With HSE06@PBE, we obtain for CdMgC2S6 in R-3 a calculated band gap Eg of 1.79 eV.
Calculations on Ba2YNbO6 in Fm-3m with DFT-PBE yield a calculated band gap Eg of 3.03 eV. Measurements on it find a band gap of 3.8 eV (powder, diffuse reflectance).
Calculations on Li2InPb in Fm-3m (ε_biax = +1% in the (001) plane) with DFT-r2SCAN yield a calculated band gap Eg of 0.00 eV.
With PBEsol+D3, we obtain for MgCdS2 in P3m1 (same cell size and shape as MgCdSe2) a calculated band gap Eg of 1.60 eV.
Calculations on LaAlO3 in I4/mcm with WC yield a calculated band gap Eg of 3.47 eV. In experiments on LaAlO3 (amorphous), the band gap is 5.6 eV.
With RPBE+U, we obtain for Rb2CuSbCl6 in P-3m1 a calculated band gap Eg of 2.67 eV.
Calculations on Li5AgCl6 in C2/m (ε_biax = +2% in the (010) plane) with vdW-DF-C09 yield a calculated band gap Eg of 3.87 eV.
With PBE0, we obtain for Sc2InGaN4 in P2_1/m (ε_biax = -2.4% in the (001) plane) a calculated band gap Eg of 3.19 eV.
With HSE06@PBE, we obtain for a two-dimensional structure of HfSSe a calculated band gap Eg of 1.53 eV.
Calculations on BiSbSe2Te in R3m (ε_biax = +0.75% in the (0001) plane) with DFT-HSE06 yield a calculated band gap Eg of 0.66 eV. Measurements on unstrained BiSbSe2Te (phase not stated) find a band gap of 0.3 eV (single crystal, approximate, bulk gap of topological insulator).
With DFT-PBEsol, we obtain for BiPO4 in P2_1/c (same cell size and shape as BiAsO4) a calculated band gap Eg of 3.42 eV. Measurements on unstrained BiPO4 (P21/c) find a band gap of 3.92 eV (powder, diffuse reflectance).
Calculations on HfZrB2 in P4/mmm (on the lattice of HfZrC2) with DFT-r2SCAN yield a calculated band gap Eg of 0.00 eV.
With DFT-r2SCAN, we obtain for AuAgHg2 in Fm-3m (same cell size and shape as AuAgGa2) a calculated band gap Eg of 0.00 eV.
With DFT-PBE, we obtain for TiGeSi in F222 a calculated band gap Eg of 0.00 eV.
Calculations on chalcopyrite ZnSnP2 in I-42d with DFT-PBE yield a calculated band gap Eg of 0.88 eV. Experimentally, ZnSnP2 (I-42d) has a band gap of 1.45 eV (chalcopyrite, 300 K, direct, undoped).
Calculations on InAl2P3 in P3m1 (on the lattice of InAl2As3) with GW (G0W0 from LDA) yield a calculated band gap Eg of 1.94 eV.
With DFT-PBE, we obtain for hexagonal MoP (-2.25% biaxial (0001) strain at constant perpendicular cell length) a calculated band gap Eg of 0.00 eV. In the lab, unstrained MoP (P-6m2) shows a band gap of 0 eV (a metal, no gap).
With HSE06@PBE, we obtain for In2GaP3 in P3m1 (+1.5% biaxial (0001) strain at constant perpendicular cell length) a calculated band gap Eg of 1.16 eV.
Calculations on wurtzite ZnSe ([0001] axis strained uniaxially by +0.8%) with mBJ yield a calculated band gap Eg of 2.66 eV. Experimentally, unstrained ZnSe (wurtzite, P63mc) has a band gap of 2.8 eV (0 K, direct).
With PBEsol0, we obtain for CdZnSc4O8 in F-43m (at a pressure of 20 GPa) a calculated band gap Eg of 5.79 eV.
Calculations on PdNiP in P-62m with DFT-PBEsol yield a calculated band gap Eg of 0.00 eV.
Calculations on PdHgP4 in Pc with DFT-r2SCAN yield a calculated band gap Eg of 0.46 eV.
Calculations on Sr3Ti2SnO9 in P4/mmm with optB88-vdW yield a calculated band gap Eg of 1.85 eV.
Calculations on V8CP in P4/mmm (at a pressure of 6 GPa) with DFT-PBE yield a calculated band gap Eg of 0.00 eV.